At the GGA-PBEsol level, BaCa2Br6 in P-31m (+2.4% uniaxial strain along [0001], other dimensions held) shows a computed E$_{g}$ of 4.69 eV. According to SCAN+rVV10, TaZrVN3 in P3 has a DOS near E$_{F}$ (about ±0.4 eV) of 0.319 states/eV per atom. According to DFT-LDA, YTaAs in I4/mmm (+0.75% biaxial strain in the (001) plane) has a DOS near E$_{F}$ (about ±0.2 eV) of 0.658 states/eV per atom. At the r²SCAN level, Co$_{2}$GeS$_{4}$ in I$\bar{4}$2m shows a computed E$_{g}$ of 1.20 eV. At the HSE level, CsSiSe$_{3}$ in P$\bar{1}$ shows a wavenumber of the lowest-lying optical phonon at the Brillouin zone centre (negative if imaginary) of 27.67 cm-1. According to HSE12s, Zn$_{2}$Mg$_{3}$Se$_{2}$Te$_{3}$ in Imm2 has a computed minimum direct band gap of 2.658 eV. According to PBEsol+D3(BJ), AlTe (aluminium monotelluride) in R$\bar{3}$m (initial structure: R$\bar{3}$m) (remark: doubtful: it includes the strain energy of another functional's geometry) has a total energy with respect to the R3m structure of 4.20 meV atom⁻¹. According to PET-OMat-S (machine-learned potential), Sc2GeTe in R3m has an average volume per atom of 23.8 Å^3/atom. According to DFT-LDA, PbSnGe$_{2}$Si$_{2}$ in P$\bar{1}$ (remark: doubtful: it includes the strain energy of another functional's geometry) has a ΔE$_{f}$ of 0.16 eV atom⁻¹. At the evGW0@r2SCAN level, TiSiC$_{2}$ in P$\bar{4}$m2 (-1% axial strain in the [001] direction) shows a computed minimum direct band gap of 1.007 eV. At the CHGNet 0.3.0 (machine-learned potential) level, InBi in P4/nmm (remark: doubtful: it relaxed to a cell whose proportions differ from the given one's by over 8%) shows an average volume per atom of 30.9 Å^3/atom. When it is measured, the volume is 29.88 Å³/atom (diffraction). According to HSE, CsRb4Cl5 in Immm has a computed E$_{g}$ of 6.17 eV. According to r2SCAN+rVV10, Ba3SrBi2O in Immm has a conduction-band effective mass of 0.19 m_0. According to vdW-DF-cx, In$_{2}$GeTe in I$\bar{4}$2d has a wavenumber of the lowest-lying optical phonon at the Brillouin zone centre (negative if imaginary) of 35.52 cm-1. According to GLLB-SC, PtSnZrS$_{6}$ in P3m1 has a conduction-band effective mass of 0.60 m_0. At the DFT-LDA level, SnIn$_{2}$I$_{4}$ in C2/m (remark: doubtful: it includes the strain energy of another functional's geometry) shows a ΔE$_{f}$ of -0.67 eV atom⁻¹. At the r²SCAN level, Mo$_{2}$Si in I4/mcm shows an average volume per atom of 14.4 Å^3/atom. According to HSE, Ba2SrInC in P4/mmm (remark: doubtful: it includes the strain energy of another functional's geometry) has a ΔE$_{f}$ of 0.29 eV atom⁻¹. According to MEAM (force field), B20 AlPt in P2$_{1}$3 (+3.6% axial strain in the [111] direction) has an average volume per atom of 14.6 Å^3/atom. At the GFN1-xTB (tight binding) level, Ga$_{4}$N$_{3}$As in P3m1 (+3% (10$\bar{1}$0) biaxial strain) shows a strain energy E$_{s}$ of 12.73 meV atom⁻¹ and an average in-plane stress (σ$_{xx}$ + σ$_{yy}$)/2 (tensile > 0) of 4.246 GPa. According to PET-OMat-S (machine-learned potential), Pb$_{4}$SSe$_{2}$Te in R3m (-1.5% (11$\bar{2}$0) biaxial strain) (remark: without LO-TO splitting) has a highest optical phonon frequency at Γ of 193 cm-1. At the r2SCAN+SOC level, InAgMg$_{2}$Ba in I4mm shows an average volume per atom of 28.4 Å^3/atom. At the HSE level, Mo (molybdenum) (+0.8% (111) biaxial strain) shows a DOS near E$_{F}$ (about ±0.2 eV) of 0.446 states/eV per atom and an average v$_{F}$ of 9.599 10⁵ m/s. According to r2SCAN+rVV10, Nb$_{2}$SeS$_{3}$ in P$\bar{3}$m1 has an average volume per atom of 20.2 Å^3/atom. According to GGA-PBEsol, AlAu$_{4}$ in I4/m has a DOS near E$_{F}$ (about ±0.4 eV) of 0.283 states/eV per atom. At the PET-OMAD-S (machine-learned potential) level, In$_{2}$Rh$_{4}$NbTa$_{3}$ in Amm2 (-0.8% (010) biaxial strain) (remark: without LO-TO splitting) shows a highest optical phonon frequency at Γ of 228 cm-1. At the GGA-PBEsol level, SnPdF$_{6}$ in R$\bar{3}$ (+1.5% (0001) biaxial strain, out-of-plane dimension fixed) shows a wavenumber of the lowest-lying optical phonon at the Brillouin zone centre (negative if imaginary) of 45.20 cm-1. According to PET-MAD-S 1.6 (machine-learned potential), Zr2AgGa in P4/mmm has a wavenumber of the lowest-lying optical phonon at the Brillouin zone centre (negative if imaginary) of 105.4 cm-1. At the DFT-LDA level, AlAu in P2$_{1}$3 (lattice fixed to that of PdAl) shows a DOS near E$_{F}$ (about ±0.2 eV) of 0.184 states/eV per atom. According to PET-OMat-S (machine-learned potential), Ti$_{2}$SiGe in Cmmm (remark: without LO-TO splitting) has a highest optical phonon frequency at Γ of 367 cm-1. At the r²SCAN level, MgTe (magnesium telluride) in F$\bar{4}$3m (+2.4% (001) biaxial strain, out-of-plane dimension fixed) shows a mean nearest-neighbour (NN) spacing of 2.844 angstrom, a minimum first-shell coordination distance d$_{min}$ of Mg of 2.844 angstrom and a longest Mg bond length in the first coordination shell of 2.844 angstrom. According to MN15-L, Pt$_{3}$Se$_{4}$Te$_{2}$ in P3m1 has a DOS near E$_{F}$ (about ±0.2 eV) of 0.290 states/eV per atom.